| Crystal | Symmetry | System | Theory | Remark | Computed electronic band gap [eV] | observed |
|---|---|---|---|---|---|---|
| BaSr2Au6 | - | (10-10) film, about 7 Å thick ({11-20} on the underlying hexagonal axes), with Cu for the outermost Au | DFT-HSE06 | - | 0.00 | - |
| Ta5Pt | C2/m | (100) surface, 4.8 Å film | HISS | - | 0.00 | - |
| cubic KNa2P | Fm-3m | (110) surface plane, 12.7 Å slab | vdW-DF-cx | - | 0.41 | - |
| trigonal HfZrCSb | P-3m1 | (11-20) surface plane, 8.5 Å slab | DFT-HSE06 | - | 0.00 | - |
| Ba2Pt6SiAs | R-3m | (11-20) surface, 10.0 Å film | DFT-HSE06 | - | 0.00 | - |
| orthorhombic Fe3PtNi2 | Pmma | (100) surface plane, 7.3 Å slab | DFT-PBEsol | - | 0.00 | - |
| HfVGa | - | (100)-cut slab, thickness: approx. 9 Å, indexing: ordered cell, substitution: Si for outermost Ga | DFT-r2SCAN | doubtful | 0.00 | - |
| ZrNbNiP | P21/m | (010) surface, 7.1 Å film | DFT-HSE06 | - | 0.00 | - |
| TiZnGa | P-6m2 | (11-20) surface, 8.4 Å film | HSEsol | - | 0.00 | - |
| orthorhombic Cs2SnBrI3 | Immm | (100) surface plane, 5.8 Å slab | HISS | - | 2.43 | - |
| tetragonal KCdBi | P4/nmm | - | OFR2 | - | 0.00 | - |
| tetragonal Cu2CrS4 | P-42m | isolated sheet, 1-layer-thick film | DFT-HSE06 | doubtful: the run may have ended in a false, metastable or unconverged electronic or spin state | 1.26 | - |
| tetragonal MgCd4S3Te2 | I-4m2 | (100) surface plane, 4.3 Å slab | HSE12s | - | 2.41 | - |
| tetragonal Zn2OS | I-42d | (110) surface plane, 7.0 Å slab | HSE12 | - | 3.38 | ZnO0.5S0.5 (alloy): band gap = 2.6 eV (film) |
| orthorhombic MnBiSe2Br | Pnma | (001) surface plane, 12.7 Å slab | PBEsol+DMFT | not the ground state | 1.08 | - |
| monoclinic Sc6Zr2O | C2/m | (100) surface plane, 17.4 Å slab | DFT-r2SCAN | - | 0.00 | - |
| orthorhombic CuAl5 | Pmmm | (110) surface plane, 6.7 Å slab | DFT (LDA) | - | 0.00 | - |
| tetragonal Rb2Ba2AsSb | P4mm | - | evGW0@r²SCAN | - | 1.52 | - |
| tetragonal Li2SnF6 | P4_2/mnm | (001) surface plane, 9.2 Å slab | DFT-HSE06 | - | 7.85 | - |
| monoclinic CaGaI3 | C2/m | (110) surface plane, 12.9 Å slab | HSEsol | - | 3.84 | - |
| monoclinic Cd5ZnO6 | C2/m | - | HISS | - | 2.00 | Cd5ZnO6 (alloy, Fm-3m): band gap = 1.09 eV (film, ARPES) |
| orthorhombic AgCd2InSe4 | Fmm2 | - | DFT-HSE06 | - | 1.22 | - |
| hexagonal Rb3OI | P6_3/mmc | - | DFT (LDA) | - | 0.79 | - |
| HfPdSi2 | Pmc21 | (010) surface, 7.0 Å film | DFT-HSE06 | - | 0.00 | - |
| MgZr2Au3 | - | (101)-cut slab, ~12 Å slab cut parallel to {301} of the tetragonal parent structure, with Ag occupying the outermost Au sites | DFT-HSE06 | - | 0.00 | - |
| HfZr2Cu | P4/mmm | (110) surface, 8.9 Å film | r²SCAN+D3(BJ)-ATM+SOC | - | 0.00 | - |
| tetragonal TiTaNiAu | P4mm | - | DFT-HSE06 | - | 0.00 | - |
| orthorhombic TiRh2 | Pnma | (010) surface plane, 8.2 Å slab | DFT-HSE06 | - | 0.00 | - |
| orthorhombic La2GaAl5 | Amm2 | (010) surface plane, 16.5 Å slab | HSEsol+SOC | - | 0.00 | - |
| hexagonal Au3Zn | P-6m2 | (11-20) surface plane, 8.7 Å slab | HSEsol | - | 0.00 | - |
| trigonal HfP2O6F2 | P-3m1 | - | HSE12s | - | 7.08 | - |
| monoclinic Au8InSn2 | C2/m | (001) surface plane, 6.4 Å slab | DFT-r2SCAN | - | 0.00 | - |